We ran DFT-HSE06 on AgCu₂S₄Ta [P4̄2m] and found that its calculated direct band gap is 3.36 eV and its bandgap calculated with spin–orbit coupling (SOC) is 2.75 eV.
When h-yttrium indium oxide is calculated with DFT-HSE06, the calculated direct band gap is 3.91 eV, the mass density is 6.00 g/cm^3 and the ΔE vs. competing phases is 1 meV/atom.
We ran DFT-HSE06 on Cl₂DyI [C2/m] (remark: 4f levels left out) and found that its calculated direct band gap is 4.63 eV and its bandgap calculated with spin–orbit coupling (SOC) is 4.21 eV.
We ran DFT-HSE06 on chalcopyrite AgAlS2 [I-42d] and found that its calculated direct band gap is 3.16 eV, its bandgap calculated with spin–orbit coupling (SOC) is 3.13 eV, its mass density is 3.86 g/cm^3 and its ΔE vs. competing phases is -93 meV/atom. As measured, it has a band gap of 3.13 eV (chalcopyrite) and a density of 3.94 g/cm³ (chalcopyrite).
When calcium zinc oxysulfide [P6₃mc] is calculated with DFT-HSE06, the calculated direct band gap is 4.04 eV. As measured, it has a band gap of 4.27 eV (powder, diffuse reflectance).
When BKMgO₃ [P2₁3] is calculated with DFT-HSE06, the calculated direct band gap is 6.32 eV, the mass density is 2.54 g/cm^3 and the ΔE vs. competing phases is -4 meV/atom. Measurements on BKMgO3 (P213) find a density of 2.543 g/cm³ (powder, X-ray density, X-ray diffraction).
We ran DFT-HSE06 on ordered Mg₀.₅Cd₀.₂₅Zn₀.₂₅O [I4̄2m] and found that its calculated direct band gap is 2.99 eV.
When chalcopyrite CdSb₂Si is calculated with DFT-HSE06, the calculated direct band gap is 0.94 eV.